| compound | symmetry | system | lab value | theory | remark | result |
|---|---|---|---|---|---|---|
| ScZr5 | Cm, No. 8 | under 1 GPa | - | GGA-PBEsol | - | lattice constant a 11.53 Å; lattice constant b 3.179 Å; lattice constant c 7.501 Å; density 6.231 g/cm³; mean distance to the nearest neighbour 3.113 Å |
| Cd4ZnO5 | I4 | - | - | r²SCAN | - | lattice constant a 7.315 Å; lattice constant c 4.691 Å; density 7.874 g/cm³; mean distance to the nearest neighbour 2.215 Å |
| ordered Ga0.5In0.5B3N4 | Pmm2, No. 25 | under 1 GPa | - | r2SCAN+rVV10 | - | lattice constant a 2.671 Å; lattice constant b 12.33 Å; lattice constant c 4.916 Å; density 3.709 g/cm³; mean distance to the nearest neighbour 1.517 Å; mean distance from the In site to its 3 nearest neighbours 1.834 Å |
| ordered PbGe0.4Sn0.6 | Imm2, No. 44 | (010) plane strained biaxially by -1% | - | r²SCAN | - | lattice constant a 4.577 Å; lattice constant b 4.693 Å; lattice constant c 33.05 Å; density 7.193 g/cm³; mean distance to the nearest neighbour 2.806 Å; shortest distance from Sn to its first shell of neighbours 2.712 Å |
| MoPd8 | I4/mmm | +1.5% biaxial strain in the (001) plane | - | r²SCAN | - | lattice constant a 8.387 Å; lattice constant c 3.841 Å; density 11.65 g/cm³; mean distance to the nearest neighbour 2.720 Å; shortest distance from Mo to its first shell of neighbours 2.711 Å; longest distance from Mo to its first shell of neighbours 2.757 Å |
| HfTiRh6 | P4/mmm | - | - | r²SCAN | - | lattice constant a 5.485 Å; lattice constant c 3.853 Å; density 12.09 g/cm³; mean distance to the nearest neighbour 2.702 Å; shortest distance from Hf to its first shell of neighbours 2.742 Å; longest distance from Hf to its first shell of neighbours 2.766 Å |
| TiNbNi2Zn2 | P-3m1, No. 164 | (0001) plane strained biaxially by +0.75% | - | r²SCAN | - | lattice constant a 4.286 Å; lattice constant c 5.109 Å; density 7.947 g/cm³; mean distance to the nearest neighbour 2.502 Å; shortest distance from Zn to its first shell of neighbours 2.475 Å; longest distance from Zn to its first shell of neighbours 2.805 Å |
| distorted 1T-NbTe2 | - | (100) plane strained biaxially by -0.5% | NbTe2 (distorted 1T (1T') monoclinic, C2/m): a = 19.39, b = 3.642, c = 9.375 Å (300 K, X-ray diffraction, on the paper's own axes) | r²SCAN | doubtful | lattice constant a 15.11 Å |